Calculated properties

| formula | symmetry | system | theory | calculated band gap [eV] | experiment |
|---|---|---|---|---|---|
| Ge2Si2C | R3m, rhombohedral | +1.2% equibiaxial strain in (0001) | HSE06 | 0.00 | - |
| Hf4GeSi | I422 | - | HSE12 | 0.00 | - |
| monoclinic fergusonite lutetium niobate | - | - | HSE06 | 5.23 | - |
| BaZrO3 | I4/mcm | - | HSE06 | 4.73 | BaZrO3 (cubic perovskite, Pm-3m): band gap = 4.8 eV (powder, UV-visible spectroscopy) |
| Mg3Zn2Te5 | I-4m2, tetragonal | - | PBEsol | 1.65 | - |
| AgHg2BTe4 | I-4, tetragonal | - | PBEsol | 0.00 | - |
| B5N4P | I-4, tetragonal | - | HSE12s | 4.33 | - |
| BaMgPH | P63mc, hexagonal | -1% equibiaxial strain in (0001) | r2SCAN+D3(BJ) | 1.44 | - |